DFT results

PBEsol gives cubic Li3Sb (P = 3 GPa) a VRH Poisson's ratio of 0.198, a polycrystalline longitudinal sound velocity of 4.920 km/s, a v_t (polycrystal) of 3.021 km/s and an elastic-constant Debye temperature T_D of 395.5 K.
GLLB-SC gives zincite (ZnO) (under biaxial strain of +1.6% in the (0001) plane) a conduction-band effective mass of 0.23 m_e. As measured, unstrained ZnO (hexagonal (C6v), P63mc) has an electron mass of 0.28 m_e (single crystal).
WC gives antifluorite Na2Te (+1.6% uniaxial strain parallel to [110]) a theoretical minimum direct band gap of 1.984 eV.
r2SCAN predicts that K2Te (space group Fm-3m) (+2% uniaxial strain along [001], other dimensions held) (remark: doubtful) has a harmonic mean of the directional hole effective masses of 2.596 m_e.
LDA gives TiAl (space group #164) a volume per atom of 16.0 Å³/atom.
PET-OMAD-S (machine-learned potential) predicts that Al3As2Sb (space group #119) has a G_VRH of 32.30 GPa, an E_Hill of 82.24 GPa, a single-crystal elastic constant C11 of 109.0 GPa, a single-crystal elastic constant C12 of 26.43 GPa, a single-crystal elastic constant C13 of 46.34 GPa and a single-crystal elastic constant C33 of 87.62 GPa.
PBEsol gives antifluorite Rb2Te (space group Fm-3m) a G_VRH of 5.68 GPa, an E_Hill of 14.84 GPa, a single-crystal elastic constant C11 of 21.09 GPa, a single-crystal elastic constant C12 of 8.62 GPa and a single-crystal elastic constant C44 of 5.34 GPa.
PBE predicts that 3C-SiC ([001], [110] shear strain component = +1.8%) (remark: doubtful) has a conduction-band effective mass of 0.29 m_e. Measurements on unstrained SiC (zincblende, F-43m) find an electron mass of 0.31 m_e.
r2SCAN gives WRu2Al (space group #225) (remark: without LO-TO splitting) a highest Γ-point phonon frequency of 315 cm^-1.
PBEsol predicts that NbB (space group #63) (in the unit cell of WB) has a mean nearest-neighbour distance of 2.081 Å and a ⟨d⟩ from the Nb site to its 7 NNs of 2.353 Å.
PBEsol predicts that Al2GaN3 (space group #71) has a volume per atom of 8.7 Å³/atom.
LAK gives AgAuI2 (space group #140) (in the unit cell of AgTlI2) a theoretical energy gap of 0.00 eV.
PET-OMAD-S (machine-learned potential) predicts that body-centered cubic V has a volume per atom of 12.9 Å³/atom. In experiments on V (Im-3m), the volume is 13.85 Å³/atom (diffraction).
PBE+D3(BJ) gives B2 LuAu (space group Pm-3m) (+3% biaxial strain in the (001) plane, other dimensions held) (remark: without LO-TO splitting) a highest Γ-point phonon frequency of 78 cm^-1.
PBEsol predicts that kotulskite (PdTe) (space group P63/mmc) (at 1 GPa) has a theoretical energy gap of 0.00 eV. As measured, PdTe (NiAs type, P63/mmc) at ambient pressure has a band gap of 0 eV (a metal, no gap).
LDA gives GaAl2As2Sb (space group I-4m2) a formation energy from the elements of -0.28 eV per atom.
PBEsol+D3 predicts that In2AlN3 (space group #164) ([0001], [11-20] shear strain component = +4.5%) has an E_strain of 8.542 meV per atom and a shearing stress (τ) of 5.439 GPa.
PBEsol gives CdMg2Bi2 (space group P-3m1) a K_0 of 41 GPa.
PBEsol predicts that TiAlCu2 (space group #99) has a lowest zone-centre optic mode frequency (negative when imaginary) of 178.1 cm^-1, a phonon resistivity ρ_ph perpendicular to c at room temperature of 23.82 μΩ-cm, a phonon contribution to the c-axis resistivity at room temperature of 22.12 μΩ-cm, an electron-phonon coupling strength λ of 0.449 and an electron mean free path (EMFP) at room temperature of 5.569 nm.
PBEsol predicts that Si2GeSn (space group P-4m2) (-1% biaxial strain in the (001) plane) has a G_VRH of 45.96 GPa, an E_Hill of 114.0 GPa, a single-crystal elastic constant C11 of 142.9 GPa, a single-crystal elastic constant C12 of 25.90 GPa, a single-crystal elastic constant C13 of 49.62 GPa and a single-crystal elastic constant C33 of 123.5 GPa.
MACE-MPA-0+D3(BJ) (machine-learned potential) predicts that Zn2STe (space group #156) (under biaxial strain of -1% in the (0001) plane) has an E_strain of 1.632 meV per atom and a half-trace of the in-plane stress tensor (compression negative) of -1.120 GPa.
SevenNet-0 (machine-learned potential) predicts that ZrRuNiSi2 (space group #119) has a G_VRH of 42.19 GPa, an E_Hill of 117.0 GPa, a single-crystal elastic constant C11 of 199.9 GPa, a single-crystal elastic constant C12 of 136.3 GPa, a single-crystal elastic constant C13 of 157.7 GPa and a single-crystal elastic constant C33 of 274.3 GPa.
r2SCAN gives hcp Mg an out-of-plane (c-axis) ρλ product of 9.819 10⁻¹⁶ Ω m².
LDA gives LaPd2Pb (space group #123) a volume per atom of 20.9 Å³/atom.